Calculated properties

triclinic Ge$_3$As$_2$Se$_3$ (P1, #1) | r2SCAN+rVV10 | mean atomic volume: 25.8 Å3/atom
orthorhombic Ni$_2$MnLa (Pmmn, #59) | r2SCAN meta-GGA | mean atomic volume: 17.8 Å3/atom
NiHf2GeTe5 (P63/mmc) | r2SCAN+rVV10 | mean atomic volume: 26.0 Å3/atom
triclinic BiP$_2$O$_6$F (P$\bar{1}$, #2) | r2SCAN+rVV10 | mean atomic volume: 15.5 Å3/atom
orthorhombic CrFeMnLaN$_4$ (Pmm2, #25) | r2SCAN meta-GGA | mean atomic volume: 11.0 Å3/atom
cubic Co$_5$Fe$_{11}$ (Pm$\bar{3}$m, #221) | r2SCAN meta-GGA | mean atomic volume: 11.4 Å3/atom
orthorhombic Sc$_2$Te$_2$S (Pbcn, #60) | r2SCAN+rVV10 | mean atomic volume: 26.3 Å3/atom
tetragonal MnCo$_3$Se$_4$ (P$\bar{4}$2m, #111) | r2SCAN+rVV10 | mean atomic volume: 20.0 Å3/atom
trigonal CoSe (P$\bar{3}$m1, #164) | r2SCAN+rVV10 | mean atomic volume: 20.7 Å3/atom [measured: CoSe (P63/mmc): volume 15.12 Å³/atom (diffraction)]
orthorhombic Ga$_2$InLaO$_6$ (Ibca, #73) | r2SCAN meta-GGA | mean atomic volume: 12.7 Å3/atom
InGeO (Cmme) | r2SCAN meta-GGA | mean atomic volume: 20.1 Å3/atom
Bi2TeSe5 (I4/mmm) | r2SCAN+rVV10 | mean atomic volume: 30.0 Å3/atom
tetragonal Mn$_2$Zn$_6$As$_2$Te$_5$ (I$\bar{4}$m2, #119) | r2SCAN+rVV10 | mean atomic volume: 25.3 Å3/atom
monoclinic ordered Ge$_{0.5}$Si$_{0.5}$Se$_2$ (P2$_1$/c, #14) | r2SCAN+rVV10 | mean atomic volume: 26.8 Å3/atom
monoclinic WNbGaO$_6$ (P2$_1$, #4) | r2SCAN meta-GGA | mean atomic volume: 10.8 Å3/atom
tetragonal AgBaSb (I4$_1$md, #109) | r2SCAN+rVV10 | mean atomic volume: 31.5 Å3/atom [measured: AgBaSb (P63/mmc): volume 30.99 Å³/atom (diffraction)]
trigonal Cd$_2$Cr$_2$C (P$\bar{3}$m1, #164) | DFT (PBEsol) | mean atomic volume: 13.5 Å3/atom
orthorhombic BeFeSi (Pnma, #62) | r2SCAN meta-GGA | mean atomic volume: 9.6 Å3/atom
Ca3OsO6 (P21/c) | r2SCAN meta-GGA | mean atomic volume: 12.7 Å3/atom
orthorhombic Al$_{12}$Ni$_7$Na$_9$O$_{36}$ (Amm2, #38) | r2SCAN meta-GGA | mean atomic volume: 10.3 Å3/atom
orthorhombic Al$_2$La (Cmmm, #65) | r2SCAN meta-GGA | mean atomic volume: 25.7 Å3/atom
hexagonal Ir$_2$AlFe$_3$O$_9$ (P6$_3$/mcm, #193) | r2SCAN meta-GGA | mean atomic volume: 10.6 Å3/atom
tetragonal Zn$_2$AsI (I$\bar{4}$2d, #122) | HSE06 hybrid DFT | mean atomic volume: 28.0 Å3/atom
tetragonal GaFe$_2$Sm$_5$ (I4/mcm, #140) | r2SCAN meta-GGA | mean atomic volume: 25.7 Å3/atom
trigonal CdOI$_2$ (P$\bar{3}$, #147) | r2SCAN+rVV10 | mean atomic volume: 28.6 Å3/atom
BiIr2O7 (C2/c) | r2SCAN+rVV10 | mean atomic volume: 12.0 Å3/atom
TaNbGa2As6 (Cm), no spin | r2SCAN+rVV10 | mean atomic volume: 20.9 Å3/atom
MgMo2Se7 (P1) | r2SCAN+rVV10 | mean atomic volume: 22.7 Å3/atom
trigonal SnGaAgO$_2$ (P$\bar{3}$, #147) | r2SCAN+rVV10 | mean atomic volume: 15.2 Å3/atom
orthorhombic Sn$_2$Cr$_2$S$_5$ (Pnma, #62) | r2SCAN+rVV10 | mean atomic volume: 21.1 Å3/atom
hexagonal Pd$_6$LaSi$_3$ (P$\bar{6}$m2, #187) | r2SCAN meta-GGA | mean atomic volume: 16.4 Å3/atom
orthorhombic RuY$_3$GdI$_5$ (Aem2, #39) | r2SCAN meta-GGA | mean atomic volume: 35.1 Å3/atom